At the DFT-PBEsol level, Ni10Zn3Si3 (Amm2, No. 38) (+1.5% biaxial strain in the (010) plane) shows a volume per atom of 11.0 Å3/atom.

At the MACE-MPA-0 (machine-learned potential) level, Al3GaSb2As2 (Fmm2) (-0.8% biaxial strain in the (001) plane) shows a volume per atom of 26.3 Å3/atom.

According to DFT-PBE, TlYS2 (R-3m, No. 166) has a volume per atom of 26.4 Å3/atom.

According to DFT-r2SCAN, Ga (I-43d, No. 220) (+1% biaxial strain in the (111) plane) has a volume per atom of 17.9 Å3/atom. Experimentally, unstrained Ga (Cmcm) has a volume of 18.68 Å³/atom (257 K, diffraction).

According to DFT-PBEsol, Sr2SnNbO6 (P4/mmm, No. 123) has a volume per atom of 13.4 Å3/atom.

According to DFT-r2SCAN, AlSb (F-43m) has a volume per atom of 29.6 Å3/atom. In experiments on it, the volume is 28.86 Å³/atom (diffraction).

According to DFT-r2SCAN, Ca2Ni6P5 (I4/mmm, No. 139) (at 4 GPa) has a volume per atom of 13.1 Å3/atom.

At the rev-vdW-DF2 level, ZrSnPtSe6 (R3) (-1.6% biaxial strain in the (0001) plane) shows a volume per atom of 24.5 Å3/atom.

At the SevenNet-l3i5 (machine-learned potential) level, BaSc4Si3 (P4/mmm) shows a volume per atom of 24.2 Å3/atom.

At the DFT-PBEsol level, Ga2B3N4P (Imm2, No. 44) shows a volume per atom of 9.2 Å3/atom.

At the optB88-vdW level, ZrTaC2 (R-3m, No. 166) shows a volume per atom of 12.0 Å3/atom.

According to DFT-PBE, ScFe5 (P6/mmm, No. 191) (at 2 GPa) has a volume per atom of 13.1 Å3/atom.